DFT results

GFN1-xTB (tight binding) run on SnSi5 (P3m1), +0.5% biaxial strain in the (0001) plane finished: volume = 23.6 A^3/atom
DFT (PBE) run on NiCoAl (F-43m) finished: volume = 13.8 A^3/atom
DFT (PBE) run on tetragonal CoNiSnSi (P4mm), -0.5% (001) biaxial strain finished: volume = 14.4 A^3/atom
GFN1-xTB (tight binding) run on trigonal ordered InP0.5As0.5 (P3m1) finished: volume = 27.3 A^3/atom
PET-MAD-S 1.6 (machine-learned potential) run on hexagonal NaSrP (P-62m), +1% (0001) biaxial strain finished: volume = 25.7 A^3/atom
DFT (PBE) run on trigonal CoNiCu (P3m1) finished: volume = 11.2 A^3/atom
DFT (PBE) run on trigonal Ge3Si2C3 (P3m1) finished: volume = 14.1 A^3/atom
GFN1-xTB (tight binding) run on Ga6N5P (Cm), +2% biaxial strain in the (001) plane finished: volume = 14.9 A^3/atom
PET-OMat-S+D3(BJ) (machine-learned potential) run on β-tin nitride, +2% (11-20) biaxial strain finished: volume = 16.7 A^3/atom
DFT (PBE) run on wurtzite CdS (P63mc) finished: volume = 26.6 A^3/atom; vs observed: volume 25.12 Å³/atom (diffraction)
GFN1-xTB (tight binding) run on dhcp palladium finished: volume = 15.8 A^3/atom; vs observed: Pd (Fm-3m): volume 14.75 Å³/atom (diffraction)
PBE+D3(BJ) run on Ga4TeSe2S (P3m1), -3% biaxial strain in the (0001) plane finished: volume = 24.0 A^3/atom
PET-MAD-S 1.6 (machine-learned potential) run on orthorhombic Hf4CN3 (Cmmm), +0.5% (001) biaxial strain finished: volume = 11.9 A^3/atom
DFT (LDA) run on orthorhombic ordered MoTa0.5Nb0.5O4 (Cmm2), -1.5% (001) biaxial strain finished: volume = 11.0 A^3/atom
SevenNet-0 (machine-learned potential) run on tetragonal ErAgOS (I-4m2) finished: volume = 17.8 A^3/atom
DFT (PBEsol) run on rhombohedral LaCeB6C6 (R3m) finished: volume = 9.6 A^3/atom